Calculated properties

Compound; Symmetry; System; Theory; Remark; Result; lab value
Si3Ge; C2; -; MACE-MPA-0 (machine-learned potential); -; alloy formation energy referenced to the P43212 phases of germanium and silicon 28.58 meV per atom; -
Sn3GeSi2N8; Pm; -; DFT-LDA; -; "lattice constant a 8.050 angstrom; b 3.153 angstrom; lattice parameter c 8.274 angstrom"; -
cubic aluminum arsenide; -; -; PBE+D3; -; computed smallest valence-to-conduction band gap at the same k-point 1.766 eV; smallest direct gap 2.9 eV (zinc blende, photoresponse of surface barrier contact)
Sn5Sb(010); Cm; 6.0 Å film; MACE-MPA-0 (machine-learned potential); -; E_surf 0.26 J/m2; -
AuAg; -; (11-20) film, about 9 Å thick ({110} on the underlying cubic axes); DFT (PBE); -; work function φ 4.56 eV; -
CdMg3STe3; Pmm2; -; DFT (PBE); -; "volumetric mass density 3.947 g/cm³; mean distance to the closest neighbouring atom 2.663 angstrom; lattice constant a 4.478 angstrom; b 9.004 angstrom; lattice parameter c 6.263 angstrom; average distance d_avg from Mg to the 4 nearest atoms 2.714 angstrom"; -
hafnium titanate; C2/m; -; DFT (PBE); doubtful: it includes the strain energy of another functional's geometry; ΔHf -3.20 eV per atom; HfTiO4 (orthorhombic alpha-PbO2 type, disordered, Pbcn): formation enthalpy -2034 kJ/mol (powder, 298 K, oxide-melt solution calorimetry with tabulated oxide enthalpies)
Hf2S3Se; -; neutral vacant S site (site 1 of 3) in a sheet, 36-atom cell, from the pure elements; DFT (PBEsol); -; formation energy E_f 3.44 eV; -